DFT results

crystal  symmetry  system  method  volume per atom [Å3/atom]  measured
La$_{6}$UO$_{12}$  R$\bar{3}$  -  LDA+SOC  15.8  volume = 16.62 Å³/atom (diffraction)
C$_{4}$H$_{5}$BrN$_{2}$O  P$\bar{1}$  under 3 GPa  r2SCAN+rVV10  9.2  C4H5BrN2O (P-1) at ambient pressure: volume = 11.53 Å³/atom (293 K, diffraction)
C$_{2}$H$_{6}$Cd  P2$_{1}$/c  under 4 GPa  r2SCAN+D4+SOC  8.2  C2H6Cd (P21/c) at ambient pressure: volume = 11.16 Å³/atom (150 K, diffraction)
NaLiScSbS$_{4}$  P2/m  -  DFT-PBEsol  19.8  -